First-principles data

[PBEsol] MnFe6 (100) (space group C2/m, no. 12), 10.1 Å thick film (remark: doubtful): magnetic moment = 1.34 μB/atom
[PBE+D3(BJ)] AlVTe4 (space group P2/m): magnetic moment = 0.15 μB/atom
[PBEsol] CoFe (space group P21/m), (010) surface, 4.0 Å film: magnetic moment = 2.30 μB/atom
[PBEsol] MnFeTe2 (11-20) (space group P-3m1, no. 164), 6.1 Å thick film: magnetic moment = 1.16 μB/atom
[PBE+rVV10L] Y6FeCu3 (space group P-6, no. 174): magnetic moment = 0.04 μB/atom
[PBE] Co, (0001) film, about 14 Å thick, with Ni for the outermost Co: magnetic moment = 1.33 μB/atom
[PBEsol] PdNi (11-20) (space group R-3m, no. 166), 8.0 Å thick film: magnetic moment = 0.57 μB/atom
[PBEsol] L12 Fe3Ni (space group Pm-3m), (111) surface, 6.0 Å film: magnetic moment = 2.16 μB/atom
[PBE] MnNiAl2 (space group P4/mmm, no. 123): magnetic moment = 0.54 μB/atom; vs experimental value: Ni0.5Mn0.5Al (alloy, Pm-3m): saturation moment per atom 0.385 μB (4 K, vibrating sample magnetometry)
[PBE+U] HfTiV2O8 (space group P2, no. 3): magnetic moment = 0.17 μB/atom
[PBEsol] CrSeTe (space group P3m1, no. 156), nanosheet, 2-layer-thick film: magnetic moment = 0.78 μB/atom
[PBEsol] NaCl-type gadolinium antimonide (001), 15.3 Å thick film: magnetic moment = 3.50 μB/atom
[LDA] VNbO4 (space group Pmn21, no. 31): magnetic moment = 0.26 μB/atom
[optB88-vdW] Ni3Fe, (111) thin film, around 8 angstroms thick, outermost nickel swapped out for platinum: magnetic moment = 1.04 μB/atom
[LDA] Fe2AsCl (space group P4mm, no. 99): magnetic moment = 1.15 μB/atom
[PBEsol] CoCu (space group P63/mmc), (10-10) surface, 8.6 Å film: magnetic moment = 0.84 μB/atom